compound	space group	case	functional	remark	result	observed
zinc-blende GaP	-	-	DFT (PBE)	without LO-TO splitting	top optical phonon 343 cm⁻¹	highest zone-centre phonon = 367.3 cm⁻¹ (zinc blende, 300 K, Raman scattering)
Sb2Ge3O9	-	sheet, +1.5% uniaxial strain in its plane, at right angles to a shortest lattice vector	PBE0@PBE	-	electron affinity 1.4 eV	-
CsAuTe	Pmma	-	PET-OMat-S+D3(BJ) (machine-learned potential)	-	volume 39 Å³ per atom	volume = 39.55 Å³/atom (diffraction)
awaruite (Ni₃Fe)	-	-	DFT (PBEsol)	-	volume 11 Å³ per atom	volume = 11.14 Å³/atom (diffraction)
Zn₄ZrSb₂As₂	#123	+3% biaxial strain in the (001) plane	DFT (PBEsol)	-	density of states within about 0.2 eV of the Fermi level 0.300 states/eV per atom; mean in-plane stress, positive in tension 3.182 GPa	-
MgCd2HgTe4	Amm2	-	DFT (PBE)	-	mean electron mass 0.04 electron masses	-
TiSnSe4	I-4m2	-	DFT (PBE)	-	density 4.641 g/cm³; mean distance to the nearest neighbour 2.575 Å; lattice constant a 5.250 Å; lattice constant c 12.53 Å; mean distance from the Se site to its 3 nearest neighbours 2.649 Å	-
ordered Ge₀.₂Si₀.₈C	#160	-	SevenNet-l3i5 (machine-learned potential)	-	elastic constant C11 180.9 GPa; elastic constant C12 182.4 GPa; elastic constant C13 137.4 GPa; elastic constant C33 240.9 GPa; elastic constant C44 1.48 GPa	-
wurtzite ZnSe	-	+2% biaxial strain in the (0001) plane, other dimensions held	DFT-LDA	-	calculated band gap 0.8 eV	unstrained ZnSe (wurtzite, P63mc): band gap = 2.83 eV
rock-salt HfN	#225	-	DFT (r2SCAN)	-	elastic constant C44 131.3 GPa; Poisson's ratio (Hill average) 0.254; longitudinal speed of sound in a polycrystal 6.117 km/s; transverse speed of sound in a polycrystal 3.512 km/s; elastic Debye temperature 514.8 K	C44 = 150 GPa (rock salt), Poisson's ratio = 0.28 (sound velocity), Debye temperature = 421 K (B1, calorimetric, computed per mole of metal atoms only, low-temperature specific heat)
calcium titanium manganese oxide (Ca₂Ti₂MnO₈)	#12	-	optB86b-vdW	-	net moment 0.2 μB per atom	-
Ge₂BiAsTe₅	#156	-	rev-vdW-DF2	-	calculated smallest direct gap 0.422 eV	-
samarium nickel boride (SmNiB₂)	#76	-	DFT (PBE)	-	lattice constant a 3.915 Å; lattice constant c 14.87 Å	-
ordered PbZr₀.₅Ti₀.₅O₃	#123	at 5 GPa, started as Cmmm	hybrid DFT (HSE06)	-	calculated smallest direct gap 3.353 eV; enthalpy relative to the P4/mmm structure 0.000 meV/atom	-
gallium aluminum nitride (GaAl₂N₃)	#21	+3% biaxial strain in the (100) plane	DFT (PBEsol)	doubtful	mean electron mass 0.25 electron masses	-
indium gallium aluminum arsenide (InGaAlAs₃)	#8	-	DFT-LDA	-	calculated smallest direct gap 0.396 eV	-
Zr₃Se₂S₄	#2	-	PET-OMAD-S+D3(BJ) (machine-learned potential)	-	volume 21 Å³ per atom	-
MoSSe	-	sheet, +1.5% biaxial strain in its plane	HSE06@PBE	-	calculated band gap 1.8 eV	-
Fe	#139	-3% biaxial strain in the (100) plane	DFT (r2SCAN)	-	net moment 0.0 μB per atom	Fe (bct, I4/mmm): saturation moment per atom = 2.2 μB (40 K, 0.8 nm film on MgO(001), Au capped, polarised neutron reflection)
gadolinium cobalt germanide (Gd₂Co₃Ge₅)	#72	-	PBE+U	-	net moment 1.4 μB per atom	-
CsFeSe2	Immm	no spin	WC	-	calculated band gap 0.0 eV	-
delafossite CuAlO2	R-3m	+1.6% biaxial strain in the (0001) plane	DFT (PBEsol)	doubtful	hole mass (harmonic mean over directions) 2.789 m_e	unstrained CuAlO2 (delafossite 3R, R-3m): hole mass = 0.6 m_e (single crystal, in the basal plane, 300 K, ARPES)
AlB₃N₃P	#156	-	PBE+D3(BJ)	-	mean electron mass 0.42 electron masses	-
Ta₂Nb₂CN₃	#123	at 6 GPa	DFT (PBE)	-	volume 11 Å³ per atom	-